First-principles data

Al5As4Sb (space group I-4), Sn substituting for Sb, 1 in 4; SevenNet-0 (machine-learned potential); substitution energy: 0.79 eV
In$_{3}$P$_{2}$As (space group P3m1, no. 156), (11$\bar{2}$0)-oriented surface, 6.3 Å film; GLLB-SC; calculated band gap: 1.50 eV
AgSbO$_{3}$ (space group Fd$\bar{3}$m, no. 227), P$_{Sb}$, 1 in 8; r2SCAN+D3(BJ); calculated widest gap near the Fermi level: 0.744 eV; calculated gap between filled and empty levels: 0.744 eV [lab value: undoped AgSbO3 (Fd-3m): band gap 2.3 eV (powder, spectroscopic ellipsometry)]
Co3NiPtCu3Al8 (space group Pmm2); MACE-MPA-0 (machine-learned potential); volume: 12.5 Å³ per atom
SiGe (space group R-3m), (10-10) surface, 6.9 Å film, hydrogen-capped; HSE06@PBE; ionization potential: 5.25 eV
ZnZrF6 (space group Fm-3m), O substituting for F, 4.17% O; r²SCAN; net spin moment of the cell: 1 μB; largest spin moment on one atom: 0.791 μB
ordered Sn$_{0.25}$Si$_{0.75}$ (space group R3m, no. 160), Sb$_{Si}$ (next to 3 Si and 1 Sn), 1 in 21; PBEsol; substitution energy: 0.44 eV
TaTiAl8 (space group P2/m), (110) surface, 10.2 Å film; CHGNet 0.3.0 (machine-learned potential); surface energy: 0.88 J/m²
NiAs-type AlP (space group P6$_{3}$/mmc, no. 194), As$_{P}$, under -0.5% of biaxial strain in the (0001) plane, 1 in 36; PBEsol (remark: doubtful); density of states within about 0.4 eV of the Fermi level: 0.172 states/eV per atom
ZrSSe (space group P3m1, no. 156), free-standing 2D crystal, 1 layer; HSE06@PBE; calculated band gap: 1.51 eV [lab value: ZrSSe (P-3m1): band gap 1.46 eV (single crystal, n-type, approximate)]
α-NaFeO$_{2}$ (space group R$\bar{3}$m, no. 166), (11$\bar{2}$0)-oriented surface, 6.1 Å film; PBE (remark: not the ground state; doubtful); work function: 2.27 eV
InGa$_{3}$Al$_{2}$As$_{6}$ (space group Cm, no. 8); PBE; density: 4.657 g/cm³; mean distance to the nearest neighbour: 2.495 Å; lattice constant a: 21.34 Å; lattice constant b: 4.097 Å; lattice constant c: 6.747 Å; β of the conventional cell: 90.00 °
β-NiAl; PBEsol; lattice constant a: 2.862 Å; density: 6.066 g/cm³; mean distance to the nearest neighbour: 2.479 Å; shortest distance between two atoms: 2.479 Å [lab value: a = 2.88 Å, density 5.86 g/cm³]
HfAl (space group P-6m2), (11-20) surface, 6.1 Å film; PBEsol; work function: 3.34 eV
rock salt InN (space group Fm$\bar{3}$m, no. 225), V$_{N}^{0}$, 32-atom cell, In-rich; PBE+D3(BJ) (remark: doubtful: it includes the strain energy of another functional's geometry); defect formation energy: 1.54 eV
TiPt$_{3}$SSe$_{7}$ (space group P3m1, no. 156), V$_{Se}^{0}$ (site 4 of 7), 36-atom cell; PBE+D3(BJ); mean outward shift of the defect site's first shell of neighbours: -0.018 Å; largest shift of a host atom: 0.073 Å
ordered AlAs$_{0.5}$Sb$_{0.5}$ (space group P$\bar{4}$m2, no. 115), (100)-oriented surface, 10.6 Å film; PBE; calculated band gap: 0.48 eV
CdZn$_{2}$Se$_{3}$ (space group P3m1, no. 156), (11$\bar{2}$0)-oriented surface, 4.2 Å film; PBE; ionization potential: 5.83 eV
TaSnTe$_{4}$ (space group P2/m, no. 10), free-standing 2D crystal, 2 layers; rVV10; calculated band gap: 0.00 eV
In, (001) film, about 13 Å thick; PBE; work function: 3.80 eV
moncheite (PtTe$_{2}$), V$_{Te}^{0}$, 27-atom cell, Pt-rich; PET-OMat-S (machine-learned potential); defect formation energy: 0.96 eV
Zn3SeTe2 (space group P3m1); PBE+SOC; mean electron mass: 0.08 electron masses
K$_{6}$MnO$_{4}$ (space group P6$_{3}$mc, no. 186); PBEsol; largest spin moment on one atom: 3.552 μB
hexagonal close-packed Al, (10$\bar{1}$0)-oriented surface, 12.3 Å film; PBE; density of states within about 0.2 eV of the Fermi level: 0.432 states/eV per atom
ordered Hf$_{0.5}$Zr$_{0.5}$N (space group P4/mmm, no. 123); r²SCAN; volume: 11.8 Å³ per atom
MgCdO2 (space group P4/mmm); PBEsol; highest zone-centre vibration of the computed cell: 495.2 cm⁻¹
ZrTi$_{3}$S$_{5}$O$_{3}$ (space group Amm2, no. 38); MACE-MPA-0+D3(BJ) (machine-learned potential); energy of formation: -1.95 eV per atom
Re$_{3}$N (space group P$\bar{6}$m2, no. 187), (11$\bar{2}$0)-oriented surface, 5.6 Å film; LDA; density of states within about 0.2 eV of the Fermi level: 0.651 states/eV per atom
VSnSe$_{4}$ (space group P2/m, no. 10), free-standing 2D crystal, 2 layers; vdW-DF-cx; density of states within about 0.2 eV of the Fermi level: 0.495 states/eV per atom; spin polarisation near the Fermi level: 45.39 %; largest spin moment on one atom: 0.891 μB
PbSi2Ge3 (space group P3m1); PBE; lattice constant a: 4.123 Å; lattice constant c: 10.36 Å
zinc-blende AlAs (space group F-43m), (110) surface, 8.1 Å film; rSCAN; calculated smallest direct gap: 2.049 eV [lab value: bulk AlAs (zincblende, F-43m): smallest direct gap 3.14 eV (300 K, transmission)]
cubic SrTiO3 (space group Pm-3m), Ta substituting for Ti, 1 in 7; PBEsol; substitution energy: 0.65 eV